{"formula": "MgZn3Se4", "sg": "P-43m", "xc": "TASK", "directionally averaged hole effective mass (harmonic mean) [mₑ]": 0.411}
{"formula": "Cs₄NaLi₃Se₄", "sg": "I4̄2m", "xc": "HSE", "remark": "doubtful: it includes the strain energy of another functional's geometry", "mixing energy relative to CsNaSe and CsLiSe in the P4/nmm structure [meV atom⁻¹]": 11.03}
{"formula": "ScCdNi₄", "sg": "F4̄3m", "xc": "RPA@PBEsol", "remark": "doubtful: it includes the strain energy of another functional's geometry", "ΔEf [eV atom⁻¹]": -0.36}
{"formula": "YLuCo₂", "sg": "Pm", "xc": "HSE", "theoretical bandgap energy [eV]": 0.00}
{"formula": "Nb₃Mn", "sg": "Cmmm", "xc": "PET-OMat-S (machine-learned potential)", "remark": "without LO-TO splitting", "highest Γ-point phonon frequency [cm^-1]": 241}
{"formula": "NaRb₂TlF₆", "sg": "R3̄", "xc": "r²SCAN", "ε(0)": 8.6}
{"formula": "AuHSe", "sg": "Aem2", "xc": "PET-OMat-S+D3(BJ) (machine-learned potential)", "Γ-point frequency of the computational cell's topmost phonon branch [cm^-1]": 2232}
{"formula": "zircon-type hafnium orthosilicate", "case": "at 10 gigapascals", "xc": "GGA-PBEsol", "volume [Å³ per atom]": 10.3, "observed": "HfSiO4 (I41/amd) at ambient pressure: volume 10.73 Å³/atom (diffraction)"}
{"formula": "Rb₂HfCl₂I₄", "sg": "C2/m", "case": "+0.5% axial strain in the [100] direction", "xc": "HSE", "theoretical lowest direct bandgap [eV]": 3.416}
{"formula": "Ga₄AlN₄As", "sg": "Imm2", "xc": "GGA-PBEsol", "volume [Å³ per atom]": 13.0}
{"formula": "BeCd₂ZnSe₄", "sg": "R3m", "xc": "HSE", "theoretical lowest direct bandgap [eV]": 1.926}
{"formula": "nickel cyanamide", "sg": "P6̄m2", "xc": "BEEF-vdW", "highest spin moment of any atom [Bohr magnetons]": 1.332}
{"formula": "AlB₂N₃", "sg": "P6₃mc", "case": "at 8 gigapascals", "xc": "PET-OMAD-S (machine-learned potential)", "average κL at 300 K [W/m·K]": 124.2, "lattice thermal conductivity perpendicular to the c axis at 300 K [W/m·K]": 147.1, "phonon thermal conductivity along the c-axis at 300 K [W/m·K]": 78.37, "orientation-averaged phonon thermal conductivity at 300 K for isotopically pure material [W/m·K]": 132.8}
{"formula": "LaH₂I", "sg": "R3̄m", "xc": "TASK", "electron band mass [mₑ]": 2.05}
{"formula": "Cu₂CdSnS₂Te₂", "sg": "Fmm2", "xc": "r²SCAN", "ΔEf [eV atom⁻¹]": -0.36}
{"formula": "GaAl₃AsSb₃", "sg": "Amm2", "xc": "GGA-PBEsol", "Debye temperature from elastic wave velocities [K]": 283.2}